Calculated properties

| Compound | Space group | Case | Method | Remark | Calculated band gap [eV] | lab value |
|---|---|---|---|---|---|---|
| Zr2PdNiCu2In2 | P-4m2 | - | LDA | - | 0.00 | - |
| Ba6Se3TeS2 | C2/m | -3% biaxial strain in the (001) plane, other dimensions held | PBEsol | - | 1.43 | - |
| Fr2AsOCl4F | I4mm | - | HSEsol | - | 3.42 | - |
| hexagonal LaCuIn | P6₃/mmc, No. 194 | - | r2SCAN | doubtful: it relaxed to a cell whose proportions differ from the given one's by over 8% | 0.00 | - |
| tetragonal ordered SrS₀.₅Te₀.₅ | P4/mmm, No. 123 | with the lattice vectors of Ba₂STe | HSE06 | - | 3.07 | - |
| 2H delafossite YCuO₂ | - | - | HSE06 | - | 3.95 | YCuO2 (phase not stated): optical gap = 3.5 eV |
| tetragonal K₂SrSnS₄ | I4̄2m, No. 121 | - | PBEsol | - | 2.30 | - |
| rhombohedral ordered Cd₀.₅Zn₀.₅Se₀.₅Te₀.₅ | R3m, No. 160 | - | GLLB-SC | - | 1.38 | - |
| monoclinic Sb₂S₅ | C2/c, No. 15 | - | r2SCAN+D3(BJ)-ATM | - | 0.25 | - |
| monoclinic RbLiCdO₂ | C2/m, No. 12 | - | r2SCAN | - | 1.73 | - |
| orthorhombic NbC | Cmcm, No. 63 | with the lattice vectors of NbB | HSEsol | - | 0.00 | unstrained NbC (phase not stated): band gap = 0 eV (a metal, no gap) |
| tetragonal ordered Mg₀.₅Zn₀.₅Se₀.₂₅Te₀.₇₅ | P4̄m2, No. 115 | - | HSE06 | - | 2.53 | - |
| rhombohedral CdS | R3m, No. 160 | - | PBEsol | - | 1.06 | CdS (hexagonal, P63mc): band gap = 2.42 eV |
| trigonal Hf₂SnS₄Se₂ | P3̄m1, No. 164 | - | LDA | - | 0.40 | - |
| rhombohedral MnHfBr₆ | R3̄, No. 148 | - | HSE06 | - | 3.63 | - |
| GaAlNP | P3m1 | on the lattice of GaAlNAs | r2SCAN-L | - | 0.00 | - |
| orthorhombic ordered Mg₀.₅Hg₀.₅S | Pmmn, No. 59 | - | HSE06 | doubtful | 0.39 | - |
| tetragonal HfTiZrPd | P4mm, No. 99 | - | HISS+SOC | - | 0.00 | - |
| HfIr4Al3 | P4/mmm | - | r2SCAN | - | 0.00 | - |
| cubic Re₃Ga | Fm3̄m, No. 225 | - | HSE06 | - | 0.00 | - |
| triclinic ordered CaSi₁.₅Ge₀.₅O₅ | P1̄, No. 2 | - | PBEsol+D3 | - | 4.17 | - |
| monoclinic SrS₂ | C2/c, No. 15 | - | DD-r2SCANH | - | 3.13 | SrS2 (C2/c): band gap = 2.47 eV (nanostructure, diffuse reflectance) |
| trigonal Os₃As₂ | P3̄m1, No. 164 | +3% [0001]/[112̄0] shear strain | r2SCAN | - | 0.00 | - |
| orthorhombic Ta₂PdSi₂ | Immm, No. 71 | - | HSE03 | - | 0.00 | - |
| trigonal Ge₂Si₃C₃ | P3m1, No. 156 | +4.5% [112̄0]/[11̄00] shear strain | LDA | - | 0.00 | - |
| SrCaP | P2/m | - | HISS | - | 0.00 | - |
| orthorhombic ordered Sn₀.₅Si₀.₅O₂ | Cmmm, No. 65 | - | WC | - | 1.58 | - |
| LaTaO4 | Cmc21 | - | SOGGA | - | 3.41 | - |
| Cd2Zn3S2Se3 | R3m | - | HSE06 | - | 1.75 | - |
| Ir2In2B | Immm | at 1.5 GPa | HSE12 | - | 0.00 | - |
| hexagonal Zr₂CAs | P6₃/mmc, No. 194 | with the lattice vectors of Ti₂CAs | HSE06 | - | 0.00 | - |
| cubic Ba₂SnMnO₆ | Fm3̄m, No. 225 | - | HISS | not the ground state | 2.10 | - |